DFT results

WPtS4 [P2/m], at 0.5 GPa by rVV10 => density of states within about 0.2 eV of the Fermi level 0.483 states/eV per atom
Si4CGe3 [Amm2], +1.6% uniaxial strain along [010], other dimensions held by GFN1-xTB (tight binding) => density of states within about 0.2 eV of the Fermi level 0.153 states/eV per atom, energy relative to the unstrained cell 2.417 meV/atom, uniaxial stress, positive in tension 2.476 GPa
LaCrGe3 [P63/mmc] by GGA-PBE => density of states within about 0.2 eV of the Fermi level 0.390 states/eV per atom, spin polarisation near the Fermi level -46.50 %, largest spin moment on one atom 1.557 μB [experiment: ordered moment 1.4 μB (hexagonal perovskite, for Cr, 5 K, neutron powder diffraction)]
FeB-type TiSi [Pnma] by LDA => density of states within about 0.2 eV of the Fermi level 0.300 states/eV per atom
TiN, on the lattice of ZrN by GGA-PBEsol => density of states within about 0.2 eV of the Fermi level 0.578 states/eV per atom, mean Fermi velocity 5.535 10⁵ m/s
GaBi [Pm-3m] by r²SCAN => density of states within about 0.2 eV of the Fermi level 0.530 states/eV per atom
ordered NiSi0.25Ge0.75 [Pm], +2% uniaxial strain along [010] by rSCAN => density of states within about 0.2 eV of the Fermi level 0.266 states/eV per atom
Pt3SSe5 [P3m1], -1% biaxial strain in the (0001) plane by optB88-vdW => density of states within about 0.2 eV of the Fermi level 0.199 states/eV per atom